DFT results

- Rb2ScHfO3N [Pmm2]: r²SCAN+rVV10 bulk modulus 113 GPa
- Mg2Pt4As [P4/mmm]: r²SCAN bulk modulus 160 GPa
- Mg4Rh3Pt9 [Pm-3m]: r²SCAN bulk modulus 203 GPa
- Sr3NiCu3 [C2/m]: r²SCAN bulk modulus 33 GPa
- Mg2CdSe3 [Cc]: r²SCAN+rVV10 bulk modulus 52 GPa
- K2TlIn9Ga6O24 [C2/m]: r²SCAN bulk modulus 156 GPa
- Sr7MgBe13As14 [P3]: r²SCAN bulk modulus 68 GPa
- Ta6Al7 [R-3m]: r²SCAN bulk modulus 171 GPa
- Tl6HgTcP8O16F16 [C2/m]: r²SCAN+rVV10 bulk modulus 21 GPa
- Cs3WAsSe3 [Pnma]: r²SCAN bulk modulus 15 GPa
- Zr9Ga2C6 [P2/m]: r²SCAN bulk modulus 158 GPa
- LuScPd [I4122]: r²SCAN bulk modulus 89 GPa
- BeAlF5 [Pnma]: r²SCAN bulk modulus 61 GPa
- K3BiO3 [I-43m]: r²SCAN bulk modulus 29 GPa
- zirconium(IV) nitride (Zr3N4) [P63/m]: r²SCAN bulk modulus 183 GPa; vs measured: Zr3N4 (I-43d): bulk modulus 217 GPa (give or take 20, corrected for porosity, by picosecond laser ultrasonics, on a porous, oxygen-bearing polycrystal)
- K2PbSnBr2Cl4 [P1]: r²SCAN+rVV10 bulk modulus 18 GPa